Simulation summary

Calculations on scheelite-type barium tungstate [I41/a] with PET-OMAD-S (machine-learned potential) (remark: without LO-TO splitting) yield a highest phonon wavenumber at q = 0 (without LO–TO splitting) of 910 cm^-1. In the lab, it shows a highest zone-centre phonon of 925 cm⁻¹ (spontaneous Raman).

With AM05, we obtain for TiTaMo2 [P4mm] (remark: without LO-TO splitting) a highest phonon wavenumber at q = 0 (without LO–TO splitting) of 284 cm^-1.

Calculations on alpha-magnesium with DFT-PBE (remark: without LO-TO splitting) yield a highest phonon wavenumber at q = 0 (without LO–TO splitting) of 248 cm^-1. In the lab, Mg (P63/mmc) shows a highest zone-centre phonon of 7.23 THz (hcp, 290 K, Γ3+ mode, from force-constant fit to measured phonon data).

With DFT-PBEsol, we obtain for barium hydride [Fm-3m] (remark: without LO-TO splitting) a highest phonon wavenumber at q = 0 (without LO–TO splitting) of 759 cm^-1.